According to DD-PBE0, K$_{2}$NiH$_{4}$ in I4/mmm, no. 139 has a calculated smallest direct gap of 4.719 eV.
According to rSCAN, W$_{3}$ReO$_{12}$ in Cm, no. 8 has a calculated band gap of 0.0 eV.
According to LDA+U, SrReTeO$_{6}$ in P312, no. 149 has a density of states within about 0.2 eV of the Fermi level of 0.483 states/eV per atom, a spin polarisation near the Fermi level of 73.55 % and a largest spin moment on one atom of 0.807 μB.
According to vdW-DF3-opt1, TaPd in P4/nmm, no. 129 has a bulk modulus of 223 GPa.
According to PBEsol, NbVInC in P-3m1, no. 164 (remark: without LO-TO splitting) has a top optical phonon of 678 cm-1.
According to PBEsol, MgAg$_{2}$SiTe$_{3}$S in P1, no. 1 has a transverse speed of sound in a polycrystal of 1.690 km/s and an elastic Debye temperature of 187.2 K.
At the GW (G0W0 from r2SCAN) level, Ba2TiO2S2 in P21/m shows a calculated smallest direct gap of 4.674 eV.
At the r2SCAN level, NbW2Pt2Al4 in C222 shows an energy of formation of -0.2 eV/atom.
According to r2SCAN, SbGa3N4 in Cm has a density of 5.157 g/cm³, a mean distance to the nearest neighbour of 1.880 Å, a lattice constant a of 11.23 Å, a lattice constant b of 3.224 Å, a lattice constant c of 7.490 Å and a β of the conventional cell of 113.2 °.
According to rev-vdW-DF2, SiSb$_{4}$Te$_{7}$ in P-3m1, no. 164 ((0001) in-plane biaxial strain of +2.4%) has an energy relative to the unstrained cell of 7.629 meV/atom and a mean in-plane stress, positive in tension of 1.600 GPa.
According to r2SCAN, TiAg$_{3}$ in P4/nmm, no. 129 has a lattice constant a of 2.884 Å, a lattice constant c of 16.57 Å, a density of 8.953 g/cm³ and a mean distance to the nearest neighbour of 2.860 Å.
According to r2SCAN, ordered In$_{0.6}$Al$_{0.4}$P$_{0.2}$Sb$_{0.8}$ in C2, no. 5 ((001) in-plane biaxial strain of -1.5%) has a hole mass (harmonic mean over directions) of 0.150 m_e, an energy relative to the unstrained cell of 4.117 meV/atom and a mean in-plane stress, positive in tension of -1.452 GPa.
At the MACE-MPA-0 (machine-learned potential) level, CdZn7Te8 in P3m1 shows an elastic constant C44 of 16.38 GPa, a Poisson's ratio (Hill average) of 0.311, a longitudinal speed of sound in a polycrystal of 3.630 km/s, a transverse speed of sound in a polycrystal of 1.901 km/s and an elastic Debye temperature of 202.2 K.
At the PBEsol level, TiNb3Co7Ag in R3m shows a volume of 13 Å³/atom.
At the r2SCAN level, Ru5Pt4 in I4/mmm (+2% uniaxial strain along [110]) shows a calculated band gap of 0.0 eV.
According to PET-OMAD-S+D3(BJ) (machine-learned potential), C$_{6}$H$_{8}$N$_{10}$O$_{10}$ in P-1, no. 2 ((001) in-plane biaxial strain of +0.5%) has a volume of 10 Å³/atom. In the lab, unstrained C6H8N10O10 (P-1) shows a volume of 10.11 Å³/atom (173 K, diffraction).
According to r2SCAN, Sr4GeSeBr2 in P2/m has a mean distance from the Br site to its 6 nearest neighbours of 3.388 Å.
At the HSE12 level, Cu$_{2}$In$_{3}$Bi$_{2}$ in C2/m, no. 12 shows a density of states within about 0.2 eV of the Fermi level of 0.305 states/eV per atom.
According to vdW-DF2, BaLa$_{2}$O$_{4}$ in Cmcm, no. 63 has a mean electron mass of 0.78 m_e.
At the vdW-DF2 level, Cs$_{2}$U$_{2}$O$_{7}$ in C2/m, no. 12 (+2.25% biaxial strain in (001), no Poisson relaxation) shows an energy relative to the unstrained cell of 11.39 meV/atom and a mean in-plane stress, positive in tension of 3.766 GPa.
According to HSE06+D3, CH$_{4}$N$_{2}$Se in P-42$_{1}$m, no. 113 has a calculated band gap of 4.5 eV.
According to r2SCAN+rVV10, ordered MgHf$_{0.5}$Zr$_{0.5}$RhGa in P-4m2, no. 115 (P-4m2-ordered, unlike-pair fraction 33%) has a density of states within about 0.4 eV of the Fermi level of 0.387 states/eV per atom.
At the PBEsol level, Ga$_{3}$AlNSb$_{3}$ in R3m, no. 160 shows an energy of formation of 0.1 eV/atom.
At the r2SCAN+D3(BJ) level, Hf2NbSe6 in C2/m shows a volume of 24 Å³/atom.
At the r2SCAN level, Pd12In2AlGa in I4/mmm (remark: doubtful: it includes the strain energy of another functional's geometry) shows an energy of formation of -0.5 eV/atom.
According to PBEsol, Ag$_{3}$CuY$_{4}$Te$_{8}$ in P-4, no. 81 (at the lattice parameters of Ag$_{3}$CuIn$_{4}$Te$_{8}$) has a hole mass (harmonic mean over directions) of 1.457 m_e.
At the PBEsol level, CaPt$_{2}$AlSn in P4/nmm, no. 129 (-1% [110] uniaxial strain) shows a volume of 20 Å³/atom.
According to HISS, La$_{2}$FeGaC in P4/mmm, no. 123 (at the lattice parameters of Sc$_{2}$FeGaC) has a calculated band gap of 0.0 eV.
At the MS-PBEl level, V3Cr3Sb2 in R32 shows a volume of 14 Å³/atom.
At the SevenNet-0 (machine-learned potential) level, beta-Mg$_{2}$V$_{2}$O$_{7}$ (+0.5% [010] uniaxial strain) shows a volume of 13 Å³/atom. Experimentally, unstrained Mg2V2O7 (P-1) has a volume of 12.13 Å³/atom (diffraction).
According to optPBE-vdW, LuCrO$_{4}$ in I4$_{1}$/amd, no. 141 (spin polarisation off) has a density of states within about 0.4 eV of the Fermi level of 0.781 states/eV per atom.
At the GFN1-xTB (tight binding) level, WS$_{2}$ in P-6m2, no. 187 (remark: doubtful: it relaxed to a cell whose proportions differ from the given one's by over 8%) shows a mean electron mass of 0.66 m_e.